Computed values

When a 2D slab of germanium telluride (GeTe) is calculated with PBE (remark: without LO-TO splitting), the highest Γ-point phonon frequency is 190 cm⁻¹. We ran PBE0@PBE on ordered Sn<sub>0.5</sub>Ge<sub>0.5</sub>O<sub>2</sub> [Cmmm, no. 65] and found that its calculated E<sub>g</sub> (direct) is 3.156 eV. When ordered Sc<sub>0.25</sub>Ga<sub>0.5</sub>Al<sub>0.25</sub>N [P-42m, no. 111] (+0.5% biaxial strain in the (001) plane) is calculated with PET-OMAD-S (machine-learned potential), the energy difference ΔE with respect to the unstrained lattice is 0.412 meV per atom and the average in-plane stress (σ<sub>xx</sub> + σ<sub>yy</sub>)/2 (tensile > 0) is 1.074 GPa. When ordered Sn<sub>0.75</sub>Ge<sub>0.25</sub>O<sub>2</sub> [Immm, no. 71] is calculated with PBEsol, the calculated E<sub>g</sub> (direct) is 0.886 eV. When zirconium disulfide (ZrS<sub>2</sub>) [Pca2<sub>1</sub>, no. 29] is calculated with r²SCAN, the average volume per atom is 20.2 Å³ per atom. We ran PBE+D4 on wurtzite lithium fluoride [P6<sub>3</sub>mc, no. 186] (at 6 GPa) and found that its enthalpy relative to the rock-salt phase is 75.40 meV per atom. We ran PBE on ordered AlAs<sub>0.5</sub>Sb<sub>0.5</sub> [P-4m2, no. 115] and found that its lowest ω<sub>opt</sub>(Γ) (< 0 if imaginary) is 80.83 cm⁻¹. We ran PBEsol on copper gallium oxide (CuGaO<sub>2</sub>) [R3m, no. 160] (+3% biaxial strain in the (0001) plane) and found that its lattice constant a is 3.344 angstrom, its c is 15.10 angstrom, its ρ is 5.627 g cm⁻³, its mean nearest-neighbor separation is 1.921 angstrom, its distance from copper to the closest atom in its first coordination shell is 1.978 angstrom and its longest Cu bond length in the first coordination shell is 1.978 angstrom. Experiment gives unstrained CuGaO2 (R-3m) a density of 6.034 g/cm³ (X-ray). We ran PET-OMat-S (machine-learned potential) on ordered Zr<sub>0.8</sub>Ti<sub>0.2</sub>N [R-3m, no. 166] and found that its elastic constant C<sub>44</sub> is 160.2 GPa. We ran MACE-MPA-0 (machine-learned potential) on K3TaNb2O9 [Cm] (+2% biaxial strain in the (100) plane, other dimensions held) and found that its energy difference ΔE with respect to the unstrained lattice is 7.746 meV per atom and its average in-plane stress (σ<sub>xx</sub> + σ<sub>yy</sub>)/2 (tensile > 0) is 4.295 GPa. We ran PET-OMAD-S (machine-learned potential) on Cu<sub>6</sub>ZnGe [P-6m2, no. 187] and found that its average volume per atom is 12.0 Å³ per atom. We ran r²SCAN on CuInF4 [Cmmm] (+5.4% shear strain between [010] and [100]) and found that its max. atomic spin moment m<sub>s</sub> is 0.149 μ_B. When Ge<sub>3</sub>Hf<sub>3</sub>N<sub>8</sub> [R3, no. 146] is calculated with PET-OMAD-S (machine-learned potential), the average volume per atom is 13.2 Å³ per atom. When CrWN<sub>2</sub> [Cm, no. 8] is calculated with PBEsol, the average volume per atom is 10.4 Å³ per atom. When AuCuCo<sub>2</sub>As<sub>2</sub> [P-4m2, no. 115] is calculated with PBE, the DOS near E<sub>F</sub> (about ±0.2 eV) is 0.822 states/eV per atom. We ran PBE on yttrium oxytelluride (Y<sub>2</sub>O<sub>2</sub>Te) [I4/mmm, no. 139] (+2% biaxial strain in the (001) plane) and found that its calculated bandgap energy is 1.05 eV. When PtFe [Pm-3m, no. 221] is calculated with PBE (remark: not the ground state), the average volume per atom is 14.3 Å³ per atom. As measured, PtFe (P4/mmm) has a volume of 13.80 Å³/atom (diffraction). When Ge2NPO [Cc] is calculated with PBEsol, the electron band mass is 0.27 m₀. We ran PET-OMat-S (machine-learned potential) on CoRu [Cmcm, no. 63] and found that its G<sub>H</sub> is 123.5 GPa, its VRH Young's modulus is 313.8 GPa, its isotropic Poisson ratio (VRH) is 0.271, its longitudinal acoustic velocity (polycrystalline average) is 5.982 km s⁻¹, its aggregate shear-wave velocity V<sub>S</sub> is 3.355 km s⁻¹ and its θ<sub>D</sub>^el is 484.1 K. We ran WC on VMoN<sub>2</sub> [P4/mmm, no. 123] (on the lattice of HfMoN2) and found that its magnetic moment per atom is 0.18 μB/atom. We ran PBEsol on Co<sub>2</sub>CuAl<sub>2</sub> [R-3m, no. 166] (-1.2% biaxial strain in the (0001) plane) and found that its magnetic moment per atom is 0.41 μB/atom. We ran PBE on Y6FeCo3Ni14 [R3m] and found that its lattice constant a is 4.970 angstrom and its c is 48.63 angstrom. When 2H-gallium arsenide is calculated with optB86b-vdW, the calculated bandgap energy is 0.23 eV. As measured, GaAs (sphalerite, F-43m) has a band gap of 1.42 eV (298 K). When Co2Ag2AlBi [P3m1, No. 156] is calculated with SevenNet-l3i5 (machine-learned potential), the average volume per atom is 17.9 Å³ per atom. We ran r2SCAN+rVV10 on ZrMoO<sub>4</sub> [P2<sub>1</sub>, no. 4] (+3% uniaxial strain along [001]) and found that its DOS near E<sub>F</sub> (about ±0.4 eV) is 0.337 states/eV per atom. We ran HSE06@PBE on HfSSe [P3m1] (+3% biaxial strain in the (0001) plane) and found that its calculated bandgap energy is 1.60 eV. We ran HSE06 on iron selenide (FeSe) [Fm-3m, no. 225] (remark: not the ground state) and found that its calculated bandgap energy is 0.00 eV. When a sheet of ZrTiSn2S8 is calculated with PBE, the calculated bandgap energy is 0.17 eV. When rutile-type silica is calculated with PBEsol (remark: doubtful: it includes the strain energy of another functional's geometry), the ΔH<sub>f</sub> is -2.82 eV atom⁻¹. Measurements on it find a formation enthalpy of -874.4 kJ/mol (stishovite, 298 K). We ran rev-vdW-DF2 on AlBN<sub>2</sub> [P3m1, no. 156] and found that its ΔH<sub>f</sub> is -0.72 eV atom⁻¹. When ordered Sn<sub>0.5</sub>Si<sub>0.125</sub>Ge<sub>0.375</sub> [P3m1, no. 156] (+3% biaxial strain in the (0001) plane) is calculated with PET-MAD-S 1.6 (machine-learned potential), the energy difference ΔE with respect to the unstrained lattice is 16.91 meV per atom and the average in-plane stress (σ<sub>xx</sub> + σ<sub>yy</sub>)/2 (tensile > 0) is 3.109 GPa. We ran PBE on SnSi<sub>2</sub>Ge<sub>3</sub> [Imm2, no. 44] (+2.4% biaxial strain in the (001) plane) and found that its lowest ω<sub>opt</sub>(Γ) (< 0 if imaginary) is 67.70 cm⁻¹.